* monoclinic Sr2CrSbO6 (#12): optPBE-vdW formation energy -2.48 eV/atom
* trigonal PNO (#145): DFT-PBEsol volume 11.3 Å³/atom
* BeZnPb2P2As2 (P1): DFT (r2SCAN) lattice constant a 5.715 Å, lattice constant b 5.716 Å, lattice constant c 7.038 Å, density 6.161 g/cm³, mean distance to the nearest neighbour 2.346 Å, mean distance from P to its 4 nearest neighbours 2.455 Å
* rhombohedral platinum diselenide (PtSe2) (#166), at 0.5 GPa: HSE06+D3(BJ) volume 20.9 Å³/atom [observed: PtSe2 (P-3m1) at ambient pressure: volume = 20.18 Å³/atom (diffraction)]